hexagonal RbAlPH in P6<sub>3</sub>mc, Si substitutional on P, 1 in 18
functional: BEEF-vdW
remark: doubtful
calculated widest gap near the Fermi level: 1.109 eV

hexagonal SrNiCuSi (11-20) surface in P-6m2, 4.0 Å film
functional: GAM
remark: doubtful
density of states within about 0.2 eV of the Fermi level: 0.873 states/eV per atom

hexagonal CoPd in P-6m2
functional: r2SCAN+rVV10
net magnetic moment: 1.13 μB per atom
expt.: CoPd (alloy, Fm-3m): saturation moment per atom 1.165 μB (magnetic induction)

trigonal Fe<sub>2</sub>Co<sub>3</sub>Ga in P-3m1
functional: r2SCAN+rVV10
remark: doubtful: it includes the strain energy of another functional's geometry
formation energy: -0.27 eV per atom

cubic Ca<sub>6</sub>Mg<sub>2</sub>O in Fm-3m
functional: PBEsol
density of states within about 0.2 eV of the Fermi level: 0.850 states/eV per atom

AuSb in Pnma, (100) surface, 12.3 Å film
functional: MS-PBEl
density of states within about 0.4 eV of the Fermi level: 0.445 states/eV per atom

monoclinic RhPt<sub>8</sub>Al<sub>2</sub> (001) surface in C2/m, 11.8 Å film
functional: r²SCAN
density of states within about 0.2 eV of the Fermi level: 0.788 states/eV per atom

TaSe4 in C2/c, neutral Se-on-Ta antisite, 30-atom cell
functional: r²SCAN
density of states within about 0.4 eV of the Fermi level: 0.252 states/eV per atom